Calculated properties

WSe3 (P4/ncc) by PBE+D3(BJ) => computed band gap 0.3 eV
GaAl7N8 (P4/mmm) by vdW-DF-C09 => computed band gap 2.7 eV
AlTaO4 (Cmc21), at 10 GPa by DFT-r2SCAN => computed band gap 3.4 eV
Ag₅CuSn₂ (Pmm2, No. 25) by DFT-PBE => computed band gap 0.0 eV
ZrS₃ (P2₁/m, No. 11), with the lattice vectors of TiS₃ by PBE+D3(BJ) => computed band gap 0.2 eV; vs experiment: unstrained ZrS3 (ZrSe3 type, P21/m): optical gap 2.08 eV (single crystal, indirect exciton gap, E perpendicular to b, optical absorption)
As2Te3, sheet, +1.5% uniaxial strain along a shortest lattice vector by PBEsol+D3(BJ) => computed band gap 0.6 eV
CrPtS₄ (P2/m, No. 10), biaxially strained by +1% in the (100) plane by rVV10 => computed band gap 0.0 eV
W₂IrAg (Pmm2, No. 25) by DFT-r2SCAN => computed band gap 0.0 eV
theta-Al₂O₃, ε_[010] = +4.5%, uniaxial by PBE0@PBE => computed band gap 6.7 eV; vs experiment: unstrained Al2O3 (θ, C2/m): band gap 7.4 eV
MgZn₂O₃ (P3m1, No. 156), biaxially strained by -3% in the (101̄0) plane by HSE06@PBE => computed band gap 2.9 eV; vs experiment: MgZn2O3 (alloy, P63mc): band gap 3.99 eV (film, optical transmission)
ordered In₀.₂₅Ga₀.₇₅Se₀.₅S₀.₅ (P3m1, No. 156), pressurized to 3 GPa by PBE+D3(BJ) => computed band gap 1.0 eV
ordered Si₀.₅Ge₂.₅P₄ (Pm, No. 6), pressurized to 4 GPa by PBE0 => computed band gap 1.0 eV
Li₃Bi (P6₃/mmc, No. 194), +2.4% [112̄0] uniaxial strain, lateral dimensions fixed by GW (G0W0@PBE) => computed band gap 0.8 eV; vs experiment: unstrained Li3Bi (Fm-3m): band gap 0.7 eV (thermal gap)
Cu₆GaSn (Pmm2, No. 25), +1.6% (001) biaxial strain, out-of-plane dimension fixed by WC => computed band gap 0.0 eV
CuGaSTe (Aem2) by DFT-PBEsol => computed band gap 0.0 eV
PbZrO₃ (Amm2, No. 38) by HSE06@PBE => computed band gap 3.7 eV
TiNb₂N₃ (P3̄m1, No. 164), with the lattice vectors of HfNb₂N₃ by DFT-r2SCAN => computed band gap 0.0 eV
CuZnTe₂ (Pmc2₁, No. 26) by AM05 => computed band gap 0.0 eV
FeNiB2 (Amm2), +2.4% uniaxial strain along [010], other dimensions held by DFT (LDA) => computed band gap 0.0 eV
In4P3As (Pmm2) by GW (G0W0@PBE) => computed band gap 1.0 eV
TaNb₃VN₅ (R3m, No. 160), pressurized to 2 GPa by DFT-r2SCAN => computed band gap 0.0 eV
LaLuCO (R3m, No. 160), ε_[0001] = +3%, uniaxial by DFT-PBE => computed band gap 0.4 eV
alpha-Al₂S₃ (P6₁, No. 169) by HSE06@PBE => computed band gap 4.1 eV; vs experiment: band gap 4.1 eV (α, 300 K)
ordered In₀.₇₅Ga₀.₂₅Se₀.₇₅S₀.₂₅, 2D slab by HSE06@PBE => computed band gap 2.5 eV